With r2SCAN, we obtain for MAX-phase Ti2GaN a ρ (I ∥ a) at 300 K of 21 μΩ cm and a ρ (I ∥ c) at 300 K of 24 μΩ cm.
With r2SCAN, we obtain for V3B4 (space group Immm, #71) a ρ (I ∥ a) at 300 K of 8.7 μΩ cm, a resistivity ρ_b at T = 300 K of 11 μΩ cm and a ρ (I ∥ c) at 300 K of 11 μΩ cm.
With PBEsol with spin–orbit coupling, we obtain for ThHg2 (space group P63/mmc) a ρ (I ∥ a) at 300 K of 64 μΩ cm and a ρ (I ∥ c) at 300 K of 110 μΩ cm.
Calculations on Ca3LaMg8 (space group R3m, #160) with r2SCAN yield a ρ (I ∥ a) at 300 K of 30 μΩ cm and a ρ (I ∥ c) at 300 K of 34 μΩ cm.
Calculations on SrGaSn (space group P63/mmc) with r2SCAN yield a ρ (I ∥ a) at 300 K of 96 μΩ cm and a ρ (I ∥ c) at 300 K of 47 μΩ cm.
Calculations on Zr5Si3N (space group P6_3/mcm, #193) with r2SCAN yield a ρ (I ∥ a) at 300 K of 110 μΩ cm and a ρ (I ∥ c) at 300 K of 44 μΩ cm.
Calculations on Fe2Co4AlSi (space group R-3m, #166) with PBEsol yield a ρ (I ∥ a) at 300 K of 5.9 μΩ cm and a ρ (I ∥ c) at 300 K of 6.5 μΩ cm.
Calculations on LaCu2Ge2 (space group I4/mmm, #139) with r2SCAN yield a ρ (I ∥ a) at 300 K of 16 μΩ cm and a ρ (I ∥ c) at 300 K of 13 μΩ cm.
With r2SCAN, we obtain for Cu2Cd Laves phase (space group P6_3/mmc, #194) a ρ (I ∥ a) at 300 K of 6.5 μΩ cm and a ρ (I ∥ c) at 300 K of 8.0 μΩ cm.
Calculations on Co4Pt5 (space group I4/mmm, #139) with PBEsol yield a ρ (I ∥ a) at 300 K of 8.4 μΩ cm and a ρ (I ∥ c) at 300 K of 6.3 μΩ cm.
With r2SCAN, we obtain for Y3As2S (space group Immm, #71) a ρ (I ∥ a) at 300 K of 17 μΩ cm, a resistivity ρ_b at T = 300 K of 16 μΩ cm and a ρ (I ∥ c) at 300 K of 17 μΩ cm.
In the lab, MoAlB (Cmcm) shows a resistivity of 64 μΩ cm (single crystal, 300 K) and a resistivity of 34.4 μΩ cm (ceramic, hot-pressed, up to 96.7% dense). Calculations on MoAlB MAB phase with r2SCAN yield a ρ (I ∥ a) at 300 K of 12 μΩ cm, a resistivity ρ_b at T = 300 K of 80 μΩ cm and a ρ (I ∥ c) at 300 K of 24 μΩ cm.
With PBEsol, we obtain for Mn3Ir5 (space group Cmmm, #65) a ρ (I ∥ a) at 300 K of 17 μΩ cm, a resistivity ρ_b at T = 300 K of 15 μΩ cm and a ρ (I ∥ c) at 300 K of 16 μΩ cm.
Calculations on Sn5Te6 (space group R-3m, #166) with r2SCAN yield a ρ (I ∥ a) at 300 K of 99 μΩ cm and a ρ (I ∥ c) at 300 K of 140 μΩ cm.
With r2SCAN, we obtain for Zr5SiSb3 (space group P63/mcm) a ρ (I ∥ a) at 300 K of 73 μΩ cm and a ρ (I ∥ c) at 300 K of 39 μΩ cm.
With PBEsol with spin–orbit coupling, we obtain for Hf2TlC (space group P6_3/mmc, #194) a ρ (I ∥ a) at 300 K of 8.8 μΩ cm and a ρ (I ∥ c) at 300 K of 70 μΩ cm.
With PBEsol with spin–orbit coupling, we obtain for Sn4P3 (space group R-3m, #166) a ρ (I ∥ a) at 300 K of 15 μΩ cm and a ρ (I ∥ c) at 300 K of 35 μΩ cm.
Calculations on ScNbB4 (space group Immm, #71) with r2SCAN yield a ρ (I ∥ a) at 300 K of 8.0 μΩ cm, a resistivity ρ_b at T = 300 K of 7.6 μΩ cm and a ρ (I ∥ c) at 300 K of 8.4 μΩ cm.
Calculations on Sc2MgIr4In (space group P4/mmm, #123) with PBEsol with spin–orbit coupling yield a ρ (I ∥ a) at 300 K of 7.7 μΩ cm and a ρ (I ∥ c) at 300 K of 8.4 μΩ cm.
Calculations on ZrGa2 (space group Cmmm, #65) with r2SCAN yield a ρ (I ∥ a) at 300 K of 17 μΩ cm, a resistivity ρ_b at T = 300 K of 19 μΩ cm and a ρ (I ∥ c) at 300 K of 30 μΩ cm.
In the lab, HfAl3 (I4/mmm) shows a resistivity of 16.8 μΩ cm (293 K). Calculations on D023 HfAl3 with PBEsol with spin–orbit coupling yield a ρ (I ∥ a) at 300 K of 9.8 μΩ cm and a ρ (I ∥ c) at 300 K of 20 μΩ cm.
Experimentally, Ni2Si (orthorhombic, Pnma) has a resistivity of 25 μΩ cm (approximate). With r2SCAN, we obtain for Ni2Si (space group Pmmn, #59) a ρ (I ∥ a) at 300 K of 11 μΩ cm, a resistivity ρ_b at T = 300 K of 7.8 μΩ cm and a ρ (I ∥ c) at 300 K of 25 μΩ cm.
With PBEsol with spin–orbit coupling, we obtain for Ba2Sb (space group I4/mmm, #139) a ρ (I ∥ a) at 300 K of 99 μΩ cm and a ρ (I ∥ c) at 300 K of 1500 μΩ cm.
With PBEsol with spin–orbit coupling, we obtain for VWMo (space group I4mm, #107) a ρ (I ∥ a) at 300 K of 3.9 μΩ cm and a ρ (I ∥ c) at 300 K of 5.0 μΩ cm.
Calculations on Nb3AsTe3 (space group P6_3/m, #176) with PBEsol with spin–orbit coupling yield a ρ (I ∥ a) at 300 K of 160 μΩ cm and a ρ (I ∥ c) at 300 K of 54 μΩ cm.
With PBEsol with spin–orbit coupling, we obtain for LaSn2 (space group Cmmm) a ρ (I ∥ a) at 300 K of 30 μΩ cm, a resistivity ρ_b at T = 300 K of 44 μΩ cm and a ρ (I ∥ c) at 300 K of 41 μΩ cm.
In the lab, WC (P-6m2) shows a resistivity of 20 μΩ cm (298 K) and a resistivity of 20 μΩ cm (hexagonal, 293 K). With r2SCAN, we obtain for hexagonal WC (space group P-6m2) a ρ (I ∥ a) at 300 K of 13 μΩ cm and a ρ (I ∥ c) at 300 K of 13 μΩ cm.
Calculations on vulcanite CuTe with PBEsol with spin–orbit coupling yield a ρ (I ∥ a) at 300 K of 22 μΩ cm, a resistivity ρ_b at T = 300 K of 22 μΩ cm and a ρ (I ∥ c) at 300 K of 270 μΩ cm.
Calculations on In2BiTe (space group R-3m, #166) with r2SCAN yield a ρ (I ∥ a) at 300 K of 24 μΩ cm and a ρ (I ∥ c) at 300 K of 23 μΩ cm.
Calculations on YPd5As (space group P4/mmm) with r2SCAN yield a ρ (I ∥ a) at 300 K of 25 μΩ cm and a ρ (I ∥ c) at 300 K of 16 μΩ cm.
With PBEsol, we obtain for MnCu7 (space group Fm-3m, #225) a ρ (I ∥ a) at 300 K of 8.6 μΩ cm and a ρ (I ∥ c) at 300 K of 8.3 μΩ cm.
With r2SCAN, we obtain for BaRh2P2 (space group I4/mmm, #139) a ρ (I ∥ a) at 300 K of 32 μΩ cm and a ρ (I ∥ c) at 300 K of 48 μΩ cm.